Simulation summary

When the Au-Sn compound AuSn (#221) is calculated with GGA-PBE, the density of states within about 0.2 eV of the Fermi level is 0.435 states/eV per atom, the mean Fermi velocity is 12.39 10⁵ m/s, the shear modulus (Hill average) is 6.16 GPa, the Young's modulus (Hill average) is 17.99 GPa and the energy relative to the P63/mmc structure is 143.1 meV/atom. Measurements on AuSn (P63/mmc) find a Young's modulus of 87 GPa (nanoindentation).
We ran GGA-PBE on the potassium titanium molybdenum sulfide K2TiMoS6 (#123) (at 6 GPa) and found that its density of states within about 0.2 eV of the Fermi level is 0.498 states/eV per atom.
We ran r²SCAN on SbTe4 (#124) (remark: doubtful) and found that its density of states within about 0.2 eV of the Fermi level is 0.325 states/eV per atom.
We ran GGA-PBEsol on the Mo-Pt compound MoPt (#187) (-2% biaxial strain in the (0001) plane) and found that its density of states within about 0.2 eV of the Fermi level is 0.753 states/eV per atom, its mean Fermi velocity is 5.830 10⁵ m/s and its mean in-plane stress, positive in tension is -11.87 GPa.